[r2SCAN meta-GGA] Ba3Lu4O9 (R3, rhombohedral): calculated band gap = 3.95 eV [lab value: band gap 5.64 eV (powder, diffuse reflectance)]
[HSE06 hybrid DFT] BeMg3Te4 (Cm, monoclinic), -1% axial strain in the [010] direction: calculated band gap = 3.09 eV
[SOGGA] TiNbMoAl5 (P4/mmm, tetragonal): calculated band gap = 0.00 eV
[HSE06 hybrid DFT] Mg2SnGeAs4 (I-4), on the lattice of Cd2SnGeAs4: calculated band gap = 1.26 eV
[HSE06+D3(BJ)] Sn4Te5Se3 (P3m1, trigonal): calculated band gap = 0.00 eV
[HSE06 hybrid DFT] CaTaNO2 (I4/mcm, tetragonal): calculated band gap = 2.34 eV [lab value: CaTaNO2 (alloy, Pnma): band gap 2.48 eV (diffuse reflectance)]
[HSE06 hybrid DFT] NaLiBe2Bi2 (P-3m1, trigonal): calculated band gap = 0.77 eV
[BEEF-vdW] Ti2VSi2 (P4/mbm), +1% uniaxial strain along [110]: calculated band gap = 0.00 eV
[DFT (PBEsol)] ZrCo2BSi (I4mm, tetragonal): calculated band gap = 0.00 eV
[DFT (PBEsol)] LiScS2 (P-3m1): calculated band gap = 1.20 eV
[GW (G0W0 from HSE06)] Cs2AgTlCl4F2 (I4/mmm, tetragonal): calculated band gap = 2.27 eV
[HSE06 hybrid DFT] CaNiSi2 (R3m): calculated band gap = 0.00 eV
[WC] CsHSe3 (P21, monoclinic): calculated band gap = 0.97 eV
[GW (G0W0 from HSE06)] RbGaO2 (I-42d): calculated band gap = 5.94 eV
[r2SCAN meta-GGA] MnNiIrPt (Pmmm, orthorhombic), in the VNiIrPt lattice: calculated band gap = 0.00 eV
[SG4] InAlPAs (P-4m2): calculated band gap = 0.94 eV
[r2SCAN meta-GGA] BeZnPbTe3 (Cc, monoclinic), in the BeZnCdTe3 lattice: calculated band gap = 0.73 eV
[DD-r2SCANH] HfGeO4 (Cmmm, orthorhombic), at a pressure of 20 GPa: calculated band gap = 4.64 eV
[vdW-DF-cx] SrV2PdSe8 (P-3, trigonal): calculated band gap = 0.21 eV
[optB88-vdW] Fe4AsP (Imma, orthorhombic) (remark: not the ground state): calculated band gap = 0.00 eV
[HSE06 hybrid DFT] Mg4TeSe3 (Pm-3m, cubic), ε_biax = +1% in the (111) plane: calculated band gap = 1.89 eV
[HSE06 hybrid DFT] Cd6HfO8 (Fm-3m, cubic): calculated band gap = 1.56 eV
[HSE06 hybrid DFT] Ba4P2ClBr (P2/m, monoclinic): calculated band gap = 1.90 eV
[DD-r2SCANH] GaAlN2 (R3m, rhombohedral), ε_biax = +1.2% in the (0001) plane: calculated band gap = 4.36 eV